Crystal & Symmetry & System & Theory & Remark & Result & measured \\
\hline
Ga2Ge2O7 & C2/m & Al substituting for Ge, 1 in 6 & r²SCAN+D3(BJ) & doubtful: the cell isn't fully relaxed & theoretical widest band gap in the vicinity of the Fermi level 2.748 eV; theoretical energy gap between occupied and unoccupied states 0.442 eV & - \\
cadmium zinc telluride (Cd3Zn2Te5) & Cm & Pb(Cd) defect (site 3 of 3), 1 of 9 replaced & DFT-LDA & - & theoretical widest band gap in the vicinity of the Fermi level 0.626 eV; theoretical energy gap between occupied and unoccupied states 0.626 eV & Zn0.40Cd0.60Te (alloy, F-43m): band gap = 1.84 eV (film, 4.5 K, exciton photoluminescence plus binding energy) \\
Ag3SbF12 & P-1 & neutral Va(F) defect (site 1 of 6), calculated in a cell of 32 atoms & r²SCANh & - & theoretical widest band gap in the vicinity of the Fermi level 1.369 eV; theoretical energy gap between occupied and unoccupied states 1.236 eV; total spin moment per cell 1 μ_B; maximum local spin moment 0.591 μ_B & - \\
scheelite-type WBaO4 & I41/a & - & HSE06 hybrid DFT & - & theoretical widest band gap in the vicinity of the Fermi level 6.232 eV; theoretical energy gap between occupied and unoccupied states 6.232 eV & - \\
C2NH8Br & P21/m & Se(Br) defect, 1 of 4 replaced & MVS & - & theoretical widest band gap in the vicinity of the Fermi level 3.881 eV; theoretical energy gap between occupied and unoccupied states 1.052 eV & - \\
Zn3S2Se & Pm & Cu substituting for Zn (site 6 of 6), 1 in 12 & HSE06 hybrid DFT & - & theoretical widest band gap in the vicinity of the Fermi level 2.654 eV; theoretical energy gap between occupied and unoccupied states 0.000 eV & - \\
tin silicide (Sn3Si5) & Pm & neutral O(i) defect, calculated in a cell of 32 atoms & rev-vdW-DF2 & - & theoretical widest band gap in the vicinity of the Fermi level 0.262 eV; theoretical energy gap between occupied and unoccupied states 0.262 eV & - \\
MgZn2O3 & P-3m1 & neutral O vacancy (site 3 of 4), 48-atom cell & HSE06 hybrid DFT & - & theoretical widest band gap in the vicinity of the Fermi level 1.497 eV; theoretical energy gap between occupied and unoccupied states 1.497 eV & MgZn2O3 (alloy, P63mc): band gap = 3.99 eV (film, optical transmission) \\
Ba2BiSbO6 & R-3 & P substituting for Bi, 1 in 4 & HSEsol & - & theoretical widest band gap in the vicinity of the Fermi level 2.163 eV; theoretical energy gap between occupied and unoccupied states 2.163 eV & - \\
Sr7H12Br2 & P-6 & Te(Br) defect (23-fold site), 1 of 4 replaced & HSE06 hybrid DFT & - & theoretical widest band gap in the vicinity of the Fermi level 4.046 eV; theoretical energy gap between occupied and unoccupied states 0.000 eV; total spin moment per cell 1 μ_B; maximum local spin moment 0.478 μ_B & - \\
2H-AlCuO2 & P63/mmc & P(O) defect, 1 of 16 replaced & AK13 & - & theoretical widest band gap in the vicinity of the Fermi level 1.623 eV; theoretical energy gap between occupied and unoccupied states 0.000 eV & - \\
sodium gallium iodide (Na2GaI3) & C2/m & Te(I) defect (site 1 of 2), 1 of 15 replaced & RS-DDH & - & theoretical widest band gap in the vicinity of the Fermi level 2.173 eV; theoretical energy gap between occupied and unoccupied states 1.294 eV; total spin moment per cell 1 μ_B; maximum local spin moment 0.246 μ_B & - \\
Al2NP & P3m1 & - & HISS & - & theoretical widest band gap in the vicinity of the Fermi level 1.126 eV; theoretical energy gap between occupied and unoccupied states 1.126 eV & - \\
Pb7Se4Te3 & Immm & - & HSE06 hybrid DFT & - & theoretical widest band gap in the vicinity of the Fermi level 0.869 eV; theoretical energy gap between occupied and unoccupied states 0.869 eV & - \\
CdZn5Te6 & P-4m2 & - & HSE06 hybrid DFT & - & theoretical widest band gap in the vicinity of the Fermi level 2.027 eV; theoretical energy gap between occupied and unoccupied states 2.027 eV & - \\
BaCuAs & I41md & P substituting for As, 1 in 10 & HISS & - & theoretical widest band gap in the vicinity of the Fermi level 1.014 eV; theoretical energy gap between occupied and unoccupied states 1.014 eV & - \\
ZnMg2BN3 & P63/mmc & Al(Zn) defect, 1 of 6 replaced & HLE17 & - & theoretical widest band gap in the vicinity of the Fermi level 1.200 eV; theoretical energy gap between occupied and unoccupied states 0.000 eV & - \\
tetragonal InAgS2 & - & - & TASK & - & theoretical widest band gap in the vicinity of the Fermi level 1.564 eV; theoretical energy gap between occupied and unoccupied states 1.564 eV & band gap = 1.86 eV (300 K, polarized electroreflectance) \\
Pt2Sn2S5Se3 & P3m1 & neutral S(Pt) defect (next to 6 S), calculated in a cell of 36 atoms & HSE06+D3 & - & theoretical widest band gap in the vicinity of the Fermi level 0.912 eV; theoretical energy gap between occupied and unoccupied states 0.912 eV & - \\
Al3B3P4As2 & Cm & neutral Va(As) defect (4-fold site), calculated in a cell of 48 atoms & HSE06 hybrid DFT & - & theoretical widest band gap in the vicinity of the Fermi level 0.947 eV; theoretical energy gap between occupied and unoccupied states 0.947 eV; total spin moment per cell 1 μ_B; maximum local spin moment 0.300 μ_B & - \\
K2TiAs2 & Ibam & In substituting for Ti, 1 in 6 & r²SCAN+rVV10 & - & theoretical widest band gap in the vicinity of the Fermi level 0.679 eV; theoretical energy gap between occupied and unoccupied states 0.000 eV & - \\
indium gallium oxide (In3GaO6) & R-3 & Ge(Ga) defect (site 2 of 2), 1 of 4 replaced & HSE06 hybrid DFT & - & theoretical widest band gap in the vicinity of the Fermi level 2.704 eV; theoretical energy gap between occupied and unoccupied states 0.000 eV & - \\
Zn3HgSSe3 & P1 & - & HSE06 hybrid DFT & - & theoretical widest band gap in the vicinity of the Fermi level 1.544 eV; theoretical energy gap between occupied and unoccupied states 1.544 eV & - \\
Mg4HfSnO8 & F-43m & neutral Hf-on-Mg antisite, 28-atom cell & HISS & - & theoretical widest band gap in the vicinity of the Fermi level 3.498 eV; theoretical energy gap between occupied and unoccupied states 1.551 eV & - \\
barium antimonide (Ba5Sb4) & P21/c & Pb(Sb) defect (7-fold site), 1 of 16 replaced & HSE06 hybrid DFT & - & theoretical widest band gap in the vicinity of the Fermi level 0.605 eV; theoretical energy gap between occupied and unoccupied states 0.605 eV; total spin moment per cell 1 μ_B & - \\
Ga2Al2P3As & Pm & neutral P vacancy (site 3 of 3), 32-atom cell & r2SCAN meta-GGA & - & theoretical widest band gap in the vicinity of the Fermi level 0.648 eV; theoretical energy gap between occupied and unoccupied states 0.000 eV & - \\
MgZn5S5Te & P3m1 & - & TM & - & theoretical widest band gap in the vicinity of the Fermi level 0.457 eV; theoretical energy gap between occupied and unoccupied states 0.457 eV & - \\
Al4InP2As3 & I-4m2 & neutral P(Al) defect (site 2 of 2), calculated in a cell of 30 atoms & DD-r²SCANH & - & theoretical widest band gap in the vicinity of the Fermi level 0.742 eV; theoretical energy gap between occupied and unoccupied states 0.627 eV & - \\
α-CaF2 & - & Pb(Ca) defect, 1 of 16 replaced & HSE12 & - & theoretical widest band gap in the vicinity of the Fermi level 7.933 eV; theoretical energy gap between occupied and unoccupied states 7.933 eV & undoped CaF2 (Fm-3m): band gap = 11.8 eV \\
Au2Cs4AsSb & Amm2 & neutral As(Sb) defect, calculated in a cell of 32 atoms & r²SCAN+SOC & - & theoretical widest band gap in the vicinity of the Fermi level 1.153 eV; theoretical energy gap between occupied and unoccupied states 1.153 eV & - \\
beryllium mercury zinc telluride (Be2HgZn3Te6) & Cm & Cl(Te) defect (site 6 of 6), 1 of 18 replaced & r2SCAN meta-GGA & - & theoretical widest band gap in the vicinity of the Fermi level 1.154 eV; theoretical energy gap between occupied and unoccupied states 0.000 eV & - \\
yttrium copper sulfide (YCuS2) & P212121 & N(S) defect (site 1 of 2), 1 of 16 replaced & r2SCAN meta-GGA & doubtful: the moment doesn't fit the electron count, so bands are partly filled on this k-mesh & theoretical widest band gap in the vicinity of the Fermi level 1.374 eV; theoretical energy gap between occupied and unoccupied states 0.000 eV & - \\